Calculated properties

Li$_{2}$CdSiO$_{4}$ (C2/m), under biaxial strain of +1.2% in the (001) plane; PET-OMAD-S (machine-learned potential); volume: 9.8 Å³ per atom [lab value: unstrained Li2CdSiO4 (Pnma): volume = 11.11 Å³/atom (diffraction)]